Simulation summary

Compound	Symmetry	System	Method	Result	expt.
Ge$_5$SnSiC$_5$	Pm, no. 6	uniaxial strain ∥ [010]: +1%	MACE-MPA-0 (machine-learned potential)	energy relative to the unstrained cell 0.578 meV/atom; uniaxial stress, positive in tension 1.244 GPa	-
BST50	Fm-3m, no. 225	uniaxial strain ∥ [111]: +1.5%	HSE06 hybrid DFT	theoretical smallest direct gap 3.250 eV	BaSrTi2O6 (alloy, Pm-3m): smallest direct gap = 3.96 eV (film, optical transmittance)
Al$_2$CuRu	Cmme, no. 67	uniaxial strain ∥ [100]: +2.4%	SCAN	density of states within about 0.2 eV of the Fermi level 0.498 states/eV per atom	-
Cs2AgTiF6	Fm-3m	-	HSE06 hybrid DFT	largest spin moment on one atom 0.929 μB	-